With r2SCAN+rVV10, we obtain for TlHfSe2 (space group P3m1) a net moment of 0.00 μB/atom.

With GGA-PBE, we obtain for 200 nm-grained aluminum with Σ5(310) coincidence site lattice boundaries and an addition of 0.11% nickel a segregation energy of -0.867 eV.

Calculations on Cu: the Cu(100) surface with 1 Cu and 2 Si added, structure b6c639 with our DFT code (PBEsol) yield an energy from the start of -0.90 eV.

Calculations on neodymium oxyselenide (Nd2O2Se) (space group I4/mmm) with r²SCAN (remark: 4f moments left out) yield a net moment of 0.00 μB/atom.

Calculations on Br|Si2|H at −1.5% strain with 16.5×10¹² holes per cm² with VASP (PBE, rigid bands) yield a Stark shift of the gap of 27 meV.

Calculations on Cs3Cu4Se4 (space group P2/m) with GGA-PBE yield an energy of formation of -0.62 eV/atom.

Calculations on the Y3Si5/Si interface with 1/3 ML Sn in plane 1 and a doping concentration of 3 × 10²⁰ cm⁻³ with PBEsol interface lineup with HSE06 bulk band edges including spin-orbit coupling yield an electron barrier of 0.368 eV.

Calculations on RbNaZnO2 (space group C2/c) with r²SCAN yield a volume of 15.7 Å³/atom.

Calculations on Sr2CeO4 (space group Pbam) with r2SCAN+U yield a density of 5.50 g/cm³ and an energy above competing phases of -36 meV/atom.

With r2SCAN+rVV10, we obtain for K3Ir4As4 (space group I-43m) a density of 8.76 g/cm³, a cohesive energy of 4.45 eV/atom and a states at Fermi level of 0.335 per eV per atom.

When HfSnS3 (Pnma) is measured, the density is 5.578 g/cm³ (orthorhombic, calculated from X-ray cell). Calculations on HfSnS3 (space group Pnma) with r2SCAN+rVV10 yield a density of 5.52 g/cm³, an energy above competing phases of -12 meV/atom and a cohesive energy of 5.18 eV/atom.

Calculations on a (0001) slab of SbIO6 (space group P312) with band alignment in G0W0 (on r2SCAN's bands) yield an ionisation energy by G0W0 at the most stable face of 10.82 eV and an electron affinity by G0W0 of 6.06 eV.

With GGA-PBE, we obtain for the (111) surface of RbPt2 (space group Fd-3m) a surface energy of 0.48 J/m2.

With rev-vdW-DF2, we obtain for Rb2CdF4 (space group I4/mmm) a density of 4.36 g/cm³ and an energy above competing phases of -1 meV/atom.

With r²SCAN, we obtain for Ca3Ni8Ag (space group R-3m) (remark: the magnetic order is undecided) a net moment of 0.25 μB/atom.

With our DFT code (PBEsol), we obtain for Si: silicon with 1 C, 2 N and 1 H added, and 1 Si removed, in charge state +1, structure 3fce0d an energy from the start of -2.69 eV.

Calculations on Pt/Co3/Zn2 at −2.5% strain with GGA-PBEsol yield a strain energy of magnet and cap of 1.82 J/m².

With r²SCAN, we obtain for the hydrogen interstitial (H_i) in Lu2MgNiCd (space group Cmcm) a binding energy of one added H atom of 1.28 eV, a volume that one added H atom takes up of 0.1 Å³ and a change of the cell's net moment with one H atom added of 1.04 μB.

Calculations on Mn⁴⁺-doped K2SiF6 at 8 GPa with our DFT code and PySCF (periodic CASCI) yield a ⁴T2 absorption of 2.595 eV, a Stokes shift of ⁴T2 of 0.402 eV and an emission energy of 1.809 eV.

In the lab, Li2ZnCl4 (Fd-3m) shows a volume of 19.77 Å³/atom (diffraction). With r²SCAN, we obtain for lithium tetrachlorozincate (Li2ZnCl4) (space group I4/mmm) a volume of 18.8 Å³/atom.

Calculations on GeHMe2(N1CCCC1), 210 °C with B3LYP-D3(BJ) energies with OrbMol vibrations in transition-state theory yield a log10 of the selectivity for oxide of 8.56.

Calculations on LaThPbSb (space group P4/nmm) with r²SCAN yield a density of 8.40 g/cm³, an energy above competing phases of 4 meV/atom, a cohesive energy of 4.82 eV/atom and a states at Fermi level of 0.18 per eV per atom.

With GGA-PBE, we obtain for the +1%-strained HO–Si(O)(O)–O–Si–Br dimer structure a strain and crowding energy of 0.28 eV per dimer and an ionisation energy of 5.05 eV.

Calculations on Sr in a 10 nm thick Ga17In19N36 layer with drift-diffusion with HSE06 capture coefficients and radiative matrix elements yield a log10 of the internal quantum efficiency at 10 A/cm² of -2.04 %.